1. FePdB2 in Amm2, +2.4% biaxial strain in the (001) plane: PBEsol magnetic moment 0.3 μB per atom
2. Be12Mn in No. 139: PBEsol magnetic moment 0.1 μB per atom
3. WTi3O8 in C2/m: PBEsol (remark: doubtful: the run may have ended in a false, metastable or unconverged electronic or spin state) magnetic moment 0.1 μB per atom
4. FePdNi2 in No. 160: PBEsol magnetic moment 1.1 μB per atom
5. CdMnSe2 in No. 166: RPBE magnetic moment 0.0 μB per atom
6. V2S3Se, atomically thin sheet: LDA magnetic moment 0.0 μB per atom
7. InVTe2Se2 in P-6m2: PBE magnetic moment 0.2 μB per atom
8. silver chromium disulfide (AgCrS2) in No. 160, uniaxial [1-100] strain of -1.5%: PBE magnetic moment 0.8 μB per atom
9. NaMg4VO7 in No. 186: PBE+U magnetic moment 0.0 μB per atom
10. R-phase BFO, uniaxial [0001] strain of +0.8%: PBE (remark: not the ground state) magnetic moment 0.8 μB per atom; vs experiment: BiFeO3 (perovskite): saturation moment per atom = 0.01 μB (in a saturating field, 5 K, weak ferromagnetism of canted antiferromagnet, epitaxial film, SQUID magnetometry)
11. Mn4Se3Te in No. 25, uniaxial [100] strain of -3.6%: r2SCAN magnetic moment 0.0 μB per atom
12. AuVO2 in No. 166, spins antiparallel between neighbouring (0001) planes: LDA magnetic moment 0.0 μB per atom
13. Mg4ReN4 in No. 215, ε_biax = +3% in the (001) plane, all other strains zero: PBEsol magnetic moment 0.2 μB per atom
14. CrTiMoN3 in No. 156, in the unit cell of CrTiZrN3: r2SCAN magnetic moment 0.5 μB per atom
15. GdMn4Fe2Sn6 in Cmm2: PBE+U magnetic moment 0.5 μB per atom
16. MnNiP in No. 189: PBEsol magnetic moment 0.7 μB per atom
17. La2TiGaO6 in No. 123: PBEsol magnetic moment 0.1 μB per atom
18. Sr2MnVO6 in No. 123: PBEsol magnetic moment 0.3 μB per atom
19. La2FeScO6 in No. 123, in the unit cell of La2FeAlO6: r2SCAN magnetic moment 0.2 μB per atom
20. RuIrCo2 in No. 12, uniaxial [010] strain of +1.6%: LDA magnetic moment 0.7 μB per atom
21. NiCu in No. 221, at 12 GPa: PBEsol magnetic moment 0.1 μB per atom
22. YNi5 in P6/mmm, +3% biaxial strain in the (0001) plane: WC magnetic moment 0.2 μB per atom
23. chromium niobate (CrNbO4) in No. 109: PBE magnetic moment 0.5 μB per atom
24. iron metagermanate (FeGeO3) in No. 15: PBE magnetic moment 0.8 μB per atom
25. Co in Fm-3m: LDA magnetic moment 1.6 μB per atom; vs experiment: saturation moment per atom = 1.7 μB (fcc, bulk phase value)
26. Na6FeO4 in No. 186: PBE+U magnetic moment 0.0 μB per atom
27. Fe3Co3Si2 in No. 160: WC magnetic moment 1.3 μB per atom; vs experiment: Fe1.5Co1.5Si (alloy, Fm-3m): saturation moment per atom = 1.405 μB (1.8 K, SQUID magnetometry)
28. Cd2MnSeTe2 in Imm2, -3% biaxial strain in the (001) plane: LDA magnetic moment 0.8 μB per atom
29. LaCr4Al8 in No. 139: PBE magnetic moment 0.0 μB per atom
30. WTiS2Te2 in No. 187: r2SCAN magnetic moment 0.0 μB per atom
31. CdMnTe2 in No. 122: RPBE magnetic moment 0.0 μB per atom
32. HfZr2CrF12 in No. 166, ε_biax = +3.6% in the (0001) plane, all other strains zero: PBEsol (remark: doubtful) magnetic moment 0.3 μB per atom